RbKTe (F-43m, no. 216)
functional: DFT-PBE
effective mass of electrons: 0.30 m0

aluminum arsenide, uniaxial [111] strain of -2%
functional: DFT-PBEsol
effective mass of electrons: 0.31 m0
measured: unstrained AlAs (zincblende, F-43m): electron mass 0.35 m_e (X minimum)

gallium phosphide, under biaxial strain of -0.75% in the (001) plane
functional: DFT-PBEsol
effective mass of electrons: 0.31 m0
measured: unstrained GaP (zincblende, F-43m): electron mass 0.35 m_e (X minimum)

KYTe2 (R-3m)
functional: DFT-PBEsol
effective mass of electrons: 0.46 m0

NaYSe2 (R-3m)
functional: DFT-PBEsol
effective mass of electrons: 0.48 m0

AlB2N3 (I-4m2, no. 119), under biaxial strain of -1% in the (100) plane
functional: GLLB-SC
remark: doubtful
effective mass of electrons: 0.40 m0

wurtzite zinc sulphide, under biaxial strain of -3% in the (11-20) plane
functional: rev-vdW-DF2
effective mass of electrons: 0.18 m0
measured: unstrained ZnS (P63mc): electron mass 0.28 m_e (experimental value quoted from Madelung's 1992 compilation)

ordered Sc0.75Al0.25N (I4/mmm, no. 139), under biaxial strain of -0.5% in the (001) plane
functional: LAK
remark: doubtful
effective mass of electrons: 0.30 m0

Cu2O (Pn-3m)
functional: MS2
effective mass of electrons: 0.99 m0
measured: electron mass 1 m_e (cuprite, single crystal, 1.2 K, magneto-absorption up to 32 T with exciton level fit)

BeZnS2 (P-4m2, no. 115), uniaxial [001] strain of -2.4%
functional: DFT-PBE
effective mass of electrons: 0.43 m0

rock-salt sodium bromide (Fm-3m, no. 225)
functional: PBE+D4
effective mass of electrons: 0.32 m0

In2AlN3 (P-3m1, no. 164), uniaxial [0001] strain of -1.2%
functional: revPBE
effective mass of electrons: 0.21 m0

zinc-blende boron phosphide (F-43m, no. 216), under biaxial strain of -0.75% in the (110) plane
functional: DFT-PBEsol
effective mass of electrons: 0.32 m0
measured: unstrained BP (zincblende, F-43m): electron mass 0.67 m_e (300 K)

lithium oxide (Fm-3m, no. 225)
functional: DFT-PBE
effective mass of electrons: 0.52 m0

aluminum antimonide, applied [001]–[110] shear of +1.8%
functional: DFT-PBEsol
remark: doubtful
effective mass of electrons: 0.31 m0
measured: unstrained AlSb (zincblende, F-43m): electron mass 0.39 m_e (X minimum)

Ca3NSb (Pm-3m, no. 221), lattice fixed to that of Ca3NBi
functional: r2SCAN+rVV10
effective mass of electrons: 0.21 m0

GaB2P3 (I-4m2)
functional: DFT-PBEsol
effective mass of electrons: 0.33 m0

zinc-blende silicon carbide, (110) plane strained biaxially by +4.5%, remaining dimensions unchanged
functional: RPBE
effective mass of electrons: 0.31 m0
measured: unstrained SiC (3C, F-43m): electron mass 0.32 m_e (conductivity)

Sr2ZnN2 (I4/mmm, no. 139)
functional: GLLB-SC
effective mass of electrons: 0.43 m0

CaZnO2 (I4_1/amd, no. 141)
functional: mBJ
effective mass of electrons: 0.43 m0

half-Heusler HfPtGe, uniaxial [001] strain of +0.8%
functional: DFT-r2SCAN
remark: doubtful
effective mass of electrons: 1.01 m0

rock-salt SrS (Fm-3m)
functional: optB88-vdW
effective mass of electrons: 0.40 m0

ScGaAlN3 (P3m1, no. 156)
functional: DFT-PBEsol
effective mass of electrons: 0.46 m0

zinc silicon nitride (P3m1, no. 156), under biaxial strain of -1% in the (10-10) plane
functional: PBE+D3(BJ)
effective mass of electrons: 0.28 m0

Rb3AgBr4 (Pm-3m, no. 221)
functional: DFT-PBEsol
effective mass of electrons: 0.31 m0

defect chalcopyrite zinc thiogallate (I-4, no. 82), lattice fixed to that of CdGa2S4
functional: DFT (LDA)
effective mass of electrons: 0.20 m0

ScAlN2 (P3m1)
functional: DFT-PBEsol
remark: doubtful
effective mass of electrons: 0.80 m0

wurtzite beryllium sulfide (P6_3mc, no. 186)
functional: DFT-r2SCAN
effective mass of electrons: 0.41 m0

mixed-valence perovskite CsAuI3
functional: DFT-PBEsol
effective mass of electrons: 0.15 m0

In2GaAlN4 (P-42m, no. 111)
functional: DFT-PBEsol
effective mass of electrons: 0.11 m0

Nowotny–Juza LiMgAs, external pressure of 20 GPa
functional: DFT-PBEsol
effective mass of electrons: 0.27 m0

Ga2AlBN4 (P-42m, no. 111)
functional: WC
effective mass of electrons: 0.29 m0